Calculated properties

In experiments on GeO2 (P42/mnm), the volume is 9.26 Å³/atom (diffraction). At the GGA-PBE level, α-cristobalite GeO2 [P41212] shows an atomic volume of 15.1 Å³/atom.

At the rev-vdW-DF2 level, In3AlP2As2 [Pm, #6] shows an atomic volume of 26.4 Å³/atom.

When CdO (Fm-3m) is measured, the volume is 12.95 Å³/atom (diffraction). At the SevenNet-0 (machine-learned potential) level, wurtzite CdO shows an atomic volume of 17.0 Å³/atom.

According to GGA-PBEsol, ZnCd3 [Immm, #71] has an atomic volume of 20.4 Å³/atom.

At the PBE+D3(BJ) level, PdNb2S6 [C2/m, #12] shows an atomic volume of 18.4 Å³/atom.

According to EAM (force field), AgAl3 [C2/m] has an atomic volume of 16.7 Å³/atom.

According to GFN1-xTB (tight binding), Ga3Al3AsP5 [Cm, #8] has an atomic volume of 22.0 Å³/atom.

At the MACE-MPA-0 (machine-learned potential) level, InAl3As4 [Cm, #8] shows an atomic volume of 24.7 Å³/atom.

According to PBE+D3(BJ), MoReSe4 [C2/m] has an atomic volume of 19.5 Å³/atom.

At the AM05 level, Zn5S4Te [I-4m2] (remark: doubtful: the pseudopotential, basis or grid may have caused an error) shows an atomic volume of 21.8 Å³/atom.

In the lab, Rh2S3 (Pbcn) shows a volume of 15.54 Å³/atom (diffraction). According to GGA-PBEsol, Rh2S3 [R-3c, #167] has an atomic volume of 16.1 Å³/atom.

When Ni2In3 (P-3m1) is measured, the volume is 17.65 Å³/atom (diffraction). At the GGA-PBE level, Ni2In3 [P-3m1, #164] shows an atomic volume of 18.3 Å³/atom.

At the MACE-MPA-0 (machine-learned potential) level, YNiAl [P-62m, #189] shows an atomic volume of 18.4 Å³/atom.

At the MACE-MPA-0 (machine-learned potential) level, TaSi3C4 [P-43m, #215] shows an atomic volume of 11.4 Å³/atom.

According to GGA-PBE, KSbS2 [C2/c, #15] has an atomic volume of 31.2 Å³/atom.

At the LDA level, Al5GaPAs2Sb3 [Pm, #6] shows an atomic volume of 24.7 Å³/atom.